Simulation summary

Formula  Space group  System  Functional  Remark  Result  lab value
ZnCd2S2Se  No. 156  -  WC  -  harmonic average of the effective mass of holes over crystal directions 0.235 m0  -
NiHfSr2O6  No. 123  ordered P4/mmm structure with 67% unlike-atom pairs  MACE-MPA-0 (machine-learned potential)  -  average volume per atom 12.7 A^3/atom  -
RhScGe  No. 189  under uniaxial strain of +0.8% in the [11-20] direction  HSE06  -  average volume per atom 16.4 A^3/atom  -
LaAgW2O8  I-4  +1.5% uniaxial strain along [110], other dimensions held  HSE06  -  theoretical smallest direct gap 4.789 eV; energy relative to the unstrained structure 0.911 meV/atom; σ_uniaxial (tensile > 0) 1.703 GPa  -
AlCu3Pt4  No. 139  +2% (001) biaxial strain, out-of-plane dimension fixed  MACE-MPA-0 (machine-learned potential)  -  energy relative to the unstrained structure 13.00 meV/atom; ⟨σ∥⟩ (tension positive) 7.098 GPa  -
cubic TaKO3  -  -2% (110) biaxial strain  r²SCAN  -  average volume per atom 12.4 A^3/atom  unstrained TaKO3 (Pm-3m): volume = 12.69 Å³/atom (298 K, diffraction)
MnZnCr3AlSe8  R3m  -  HSE06  -  theoretical electronic band gap 1.25 eV  -
Cs4Au2AsP  Amm2  -  PBEsol  -  effective mass of electrons 0.38 m0  -
SbCr2AlO6  No. 146  -  HSEsol  -  isotropic shear modulus μ (Hill approximation) 91.68 GPa; Young's modulus E in the Hill approximation 240.5 GPa; c11 358.2 GPa; c12 180.1 GPa; c13 149.7 GPa; c33 268.9 GPa  -
Ta2CaKO6  No. 65  -  PBEsol  -  density of electronic states g(E) within roughly 0.2 eV on either side of the Fermi level 0.169 states/eV per atom  -
Cu2Co5Cr  No. 139  -  MACE-MPA-0 (machine-learned potential)  without LO-TO splitting  maximum zone-center phonon frequency (no LO-TO splitting) 235 cm⁻¹  -
Ta2WNbTe8  No. 25  -  rev-vdW-DF2  -  enthalpy of formation -0.27 eV per atom  -
NiTa7  No. 139  at a pressure of 4.5 GPa  HSE06  -  theoretical electronic band gap 0.00 eV  -
Ga4N2PAs  No. 156  ordered P3m1 structure with 20% unlike-atom pairs  PBEsol  -  theoretical electronic band gap 0.00 eV  -
Ni2Si  Fm-3m  -  optB86b-vdW  -  density of electronic states g(E) within roughly 0.2 eV on either side of the Fermi level 0.706 states/eV per atom; ⟨vF⟩ 4.415 10⁵ m/s  -
FeCoSn  P63/mmc  -  MACE-MPA-0 (machine-learned potential)  -  enthalpy of formation 0.09 eV per atom  -